{"compound": "PtSi2Ti", "space_group": "Pmn21", "method": "PBE", "mean atomic volume [Å^3/atom]": 14.6}
{"compound": "AuFe3Ni8", "space_group": "Pmmm", "method": "SevenNet-l3i5 (machine-learned potential)", "E_f [eV per atom]": -0.03}
{"compound": "ordered NaCl0.6Br0.4", "space_group": "Immm", "system": "in the unit cell of Ag5Cl3Br2", "method": "PBEsol", "computed E_gap [eV]": 4.57}
{"compound": "K2PtSeS", "space_group": "Pmmm", "system": "-2.4% biaxial strain in the (001) plane", "method": "LDA", "remark": "without LO-TO splitting", "maximum zone-center phonon frequency (no LO-TO splitting) [cm^-1]": 358}
{"compound": "Al2Cl2Cu2PSb", "space_group": "C2", "system": "under biaxial strain of +0.8% in the (100) plane", "method": "PET-OMat-S (machine-learned potential)", "total energy per atom referenced to zero strain [meV/atom]": 0.844, "avg. in-plane stress (+ = tension) [GPa]": 0.632}
{"compound": "CoSiV", "space_group": "F-43m", "method": "r2SCAN", "average electron effective mass [m0]": 0.40}
{"compound": "Al7GaP4As4", "space_group": "Pmm2", "method": "PBE", "reciprocal of the direction-averaged inverse hole effective mass [m0]": 0.267}
{"compound": "WZ AsIn", "system": "under biaxial strain of -3% in the (0001) plane", "method": "revPBE", "total energy per atom referenced to zero strain [meV/atom]": 19.53, "avg. in-plane stress (+ = tension) [GPa]": -3.432}
{"compound": "AsGaInSb", "space_group": "P3m1", "method": "PBE", "E_f [eV per atom]": -0.20}
{"compound": "Co4Nb9Si", "space_group": "I4/mcm", "method": "PBE", "computed Eg sampled on the k-grid (possibly larger than the full-zone gap, set to 0 when less than 0.1 eV) [eV]": 0.00}
{"compound": "Cu2PbGeS4", "space_group": "I-4", "system": "-1.2% biaxial strain in the (001) plane", "method": "PBEsol", "lowest optical phonon frequency at Γ (imaginary shown as negative) [cm^-1]": 29.97}
{"compound": "GeHfO4", "space_group": "Cmmm", "method": "GW (G₀W₀@PBE)", "computed direct band gap [eV]": 3.061}
{"compound": "Cl3Mg2PSn", "space_group": "P4/mmm", "method": "LDA", "mean atomic volume [Å^3/atom]": 21.9}
{"compound": "ThO2", "space_group": "Fm-3m", "system": "+3.6% shear strain between [001] and [110]", "experiment": "unstrained ThO2 (Fm-3m): highest zone-centre phonon = 465.7 cm⁻¹ (Raman)", "method": "PBEsol", "remark": "without LO-TO splitting", "maximum zone-center phonon frequency (no LO-TO splitting) [cm^-1]": 454}
{"compound": "Hf3SSe5", "space_group": "R3", "method": "rev-vdW-DF2", "average electron effective mass [m0]": 0.44}
{"compound": "otavite (CCdO3)", "space_group": "R-3c", "experiment": "volume = 11.39 Å³/atom (diffraction)", "method": "PBE+D3", "mean atomic volume [Å^3/atom]": 11.8}
{"compound": "Mo4S3Se4Te", "space_group": "Cm", "system": "uniaxial strain ε = +1.6% along [010]", "method": "PBE+D3(BJ)", "remark": "doubtful", "average electron effective mass [m0]": 0.65}
{"compound": "CN7Zr8", "space_group": "C2/m", "system": "uniaxial strain ε = +1.2% along [100]", "method": "PET-MAD-S 1.6 (machine-learned potential)", "mean atomic volume [Å^3/atom]": 12.3}
{"compound": "Ba2LaO6Ta", "space_group": "R-3", "method": "PBE", "computed direct band gap [eV]": 3.761}
{"compound": "V6CN5", "space_group": "P2/m", "method": "PBEsol", "E_f [eV per atom]": -1.10}
{"compound": "Al7PAs6", "space_group": "R3m", "method": "PBE0+D3(BJ)", "computed direct band gap [eV]": 3.365}
{"compound": "SSn", "space_group": "Pnma", "system": "uniaxial strain ε = -2% along [001]", "method": "PBEsol", "lowest optical phonon frequency at Γ (imaginary shown as negative) [cm^-1]": 35.97}
{"compound": "alpha-FeSi2", "experiment": "formation enthalpy = -77.8 kJ/mol (tetragonal)", "method": "RPBE", "E_f [eV per atom]": -0.30}
{"compound": "AlCdInO4", "system": "nanosheet", "method": "PBE+D3(BJ)", "remark": "doubtful", "CBM depth below vacuum [eV]": 4.56}